[DFT (PBEsol)] tetragonal beryllium fluoride (I4̄2d, no. 122): mean atomic volume = 13.2 Å³ per atom [expt.: BeF2 (P6222): volume 12.43 Å³/atom (diffraction)]
[HSE06 hybrid DFT] NbW2AlN4 (P3m1): mean atomic volume = 11.6 Å³ per atom
[r2SCAN meta-GGA] orthorhombic Sn₃Fe₆Ti₂Hf (Immm, no. 71): mean atomic volume = 13.8 Å³ per atom
[GFN1-xTB (tight binding)] rhombohedral AlB₄N₅ (R3m, no. 160), under an applied pressure of 15 GPa: mean atomic volume = 6.6 Å³ per atom